PET-OMAD-S (machine-learned potential) run on Au3VTe4 [P-43m, no. 215] finished: longitudinal sound speed in the polycrystalline material = 2.339 km/s, S-wave velocity of the polycrystalline material = 1.350 km/s, Debye temperature from elastic constants = 143.4 K
SevenNet-0 (machine-learned potential) run on ScTiFe4 [F-43m, no. 216] finished: longitudinal sound speed in the polycrystalline material = 5.728 km/s, S-wave velocity of the polycrystalline material = 2.701 km/s, Debye temperature from elastic constants = 380.3 K
PET-OMat-S (machine-learned potential) run on RhNiP [F-43m, no. 216] finished: longitudinal sound speed in the polycrystalline material = 5.968 km/s, S-wave velocity of the polycrystalline material = 2.762 km/s, Debye temperature from elastic constants = 393.0 K
PET-MAD-S 1.6 (machine-learned potential) run on magnesium silicofluoride [Fm-3m, no. 225] finished: longitudinal sound speed in the polycrystalline material = 7.429 km/s, S-wave velocity of the polycrystalline material = 4.129 km/s, Debye temperature from elastic constants = 594.0 K
PET-OMAD-S (machine-learned potential) run on ZnO [F-43m] finished: longitudinal sound speed in the polycrystalline material = 5.824 km/s, S-wave velocity of the polycrystalline material = 2.593 km/s, Debye temperature from elastic constants = 382.7 K [measured: ZnO (P63mc): transverse speed of sound = 3 km/s; ZnO (hexagonal, point group 6mm, P63mc): longitudinal speed of sound = 6400 m/s (single crystal, extensional mode); ZnO (wurtzite, P63mc): Debye temperature = 415.8 K (single crystal, 293 K, from elastic constants, ultrasonic pulse)]
PBEsol run on SiGe3N4 [Pm, no. 6] finished: longitudinal sound speed in the polycrystalline material = 6.229 km/s, S-wave velocity of the polycrystalline material = 3.783 km/s, Debye temperature from elastic constants = 515.8 K
PBEsol run on Mo5Al [Cmmm] finished: longitudinal sound speed in the polycrystalline material = 6.210 km/s, S-wave velocity of the polycrystalline material = 3.025 km/s, Debye temperature from elastic constants = 408.9 K
PET-MAD-S 1.6 (machine-learned potential) run on MgZn3Se4 [P-43m, no. 215] finished: longitudinal sound speed in the polycrystalline material = 4.417 km/s, S-wave velocity of the polycrystalline material = 2.356 km/s, Debye temperature from elastic constants = 273.2 K
PBEsol run on ReOs7 [P-6m2, no. 187] finished: longitudinal sound speed in the polycrystalline material = 6.013 km/s, S-wave velocity of the polycrystalline material = 3.531 km/s, Debye temperature from elastic constants = 483.8 K
PBEsol run on K2AlTlTe4 [I-42m, no. 121] finished: longitudinal sound speed in the polycrystalline material = 2.556 km/s, S-wave velocity of the polycrystalline material = 1.448 km/s, Debye temperature from elastic constants = 150.2 K
PET-OMat-S (machine-learned potential) run on In5GaN4As2 [P1] finished: longitudinal sound speed in the polycrystalline material = 4.665 km/s, S-wave velocity of the polycrystalline material = 2.389 km/s, Debye temperature from elastic constants = 299.7 K
PBEsol run on Ca4LaYSe6 [C2/m, no. 12] finished: longitudinal sound speed in the polycrystalline material = 4.806 km/s, S-wave velocity of the polycrystalline material = 2.796 km/s, Debye temperature from elastic constants = 315.5 K
PBEsol run on Mg4CuAg3Al4 [P2/m, no. 10] finished: longitudinal sound speed in the polycrystalline material = 5.485 km/s, S-wave velocity of the polycrystalline material = 3.072 km/s, Debye temperature from elastic constants = 393.8 K
HSE06 run on Y4HfZrN6 [C2/m, no. 12] finished: longitudinal sound speed in the polycrystalline material = 7.467 km/s, S-wave velocity of the polycrystalline material = 4.575 km/s, Debye temperature from elastic constants = 633.4 K
r²SCAN run on Eu2Ag2Al [Immm, no. 71] finished: longitudinal sound speed in the polycrystalline material = 3.288 km/s, S-wave velocity of the polycrystalline material = 1.720 km/s, Debye temperature from elastic constants = 195.1 K
PBEsol run on PdPt7Ge2 [Cm, no. 8] finished: longitudinal sound speed in the polycrystalline material = 4.263 km/s, S-wave velocity of the polycrystalline material = 1.950 km/s, Debye temperature from elastic constants = 260.6 K
PBEsol run on Mg3HfZrTiN6 [C2, no. 5] finished: longitudinal sound speed in the polycrystalline material = 7.933 km/s, S-wave velocity of the polycrystalline material = 4.819 km/s, Debye temperature from elastic constants = 718.9 K
MACE-MPA-0 (machine-learned potential) run on TiNb3 [Fm-3m, no. 225] finished: longitudinal sound speed in the polycrystalline material = 4.347 km/s, S-wave velocity of the polycrystalline material = 0.937 km/s, Debye temperature from elastic constants = 121.6 K [measured: Ti0.25Nb0.75 (alloy, Im-3m): Debye temperature = 265 K (calorimetric, low-temperature specific heat)]
PET-OMat-S (machine-learned potential) run on CoMn7 [Fm-3m, no. 225] finished: longitudinal sound speed in the polycrystalline material = 5.418 km/s, S-wave velocity of the polycrystalline material = 3.240 km/s, Debye temperature from elastic constants = 477.9 K
PBEsol run on HfNb4Mo [Amm2, no. 38] finished: longitudinal sound speed in the polycrystalline material = 4.757 km/s, S-wave velocity of the polycrystalline material = 2.012 km/s, Debye temperature from elastic constants = 260.0 K
PBEsol run on PtSbTe [Pmn2_1, no. 31] finished: longitudinal sound speed in the polycrystalline material = 3.780 km/s, S-wave velocity of the polycrystalline material = 1.695 km/s, Debye temperature from elastic constants = 196.0 K
r²SCAN run on Nb6RhPt [Pm-3, no. 200] finished: longitudinal sound speed in the polycrystalline material = 5.707 km/s, S-wave velocity of the polycrystalline material = 2.967 km/s, Debye temperature from elastic constants = 383.4 K
PBEsol run on Hf2Pd3PtAu2 [C222, no. 21] finished: longitudinal sound speed in the polycrystalline material = 4.437 km/s, S-wave velocity of the polycrystalline material = 2.299 km/s, Debye temperature from elastic constants = 302.8 K
r²SCAN run on ScBiV2O8 [I-4m2] finished: longitudinal sound speed in the polycrystalline material = 6.299 km/s, S-wave velocity of the polycrystalline material = 3.045 km/s, Debye temperature from elastic constants = 432.3 K
PET-OMAD-S+D3(BJ) (machine-learned potential) run on Ba2CaH6 [Fm-3m, no. 225] finished: longitudinal sound speed in the polycrystalline material = 3.756 km/s, S-wave velocity of the polycrystalline material = 2.193 km/s, Debye temperature from elastic constants = 290.0 K
PET-MAD-S 1.6 (machine-learned potential) run on CsRbSe [F-43m, no. 216] finished: longitudinal sound speed in the polycrystalline material = 2.417 km/s, S-wave velocity of the polycrystalline material = 1.212 km/s, Debye temperature from elastic constants = 112.1 K
HISS run on LuScV2O8 [I-4m2, no. 119] finished: longitudinal sound speed in the polycrystalline material = 6.842 km/s, S-wave velocity of the polycrystalline material = 3.399 km/s, Debye temperature from elastic constants = 494.7 K
PET-OMAD-S (machine-learned potential) run on PdSn2 [Fm-3m, no. 225] finished: longitudinal sound speed in the polycrystalline material = 3.530 km/s, S-wave velocity of the polycrystalline material = 1.294 km/s, Debye temperature from elastic constants = 155.4 K [measured: PdSn2 (tetragonal, I41/acd): Debye temperature = 172.2 K (calorimetric, low-temperature heat capacity)]
PBEsol run on CaMgCdSb2 [Cm] finished: longitudinal sound speed in the polycrystalline material = 3.943 km/s, S-wave velocity of the polycrystalline material = 2.253 km/s, Debye temperature from elastic constants = 246.1 K
PBEsol run on Ta2Nb3V [R-3m] finished: longitudinal sound speed in the polycrystalline material = 4.994 km/s, S-wave velocity of the polycrystalline material = 2.327 km/s, Debye temperature from elastic constants = 302.1 K
PBEsol run on Ru2CoCu [R-3m, no. 166] finished: longitudinal sound speed in the polycrystalline material = 6.322 km/s, S-wave velocity of the polycrystalline material = 3.477 km/s, Debye temperature from elastic constants = 500.7 K
r²SCAN run on ScAl4Sb2P3 [P1] finished: longitudinal sound speed in the polycrystalline material = 5.656 km/s, S-wave velocity of the polycrystalline material = 2.903 km/s, Debye temperature from elastic constants = 332.4 K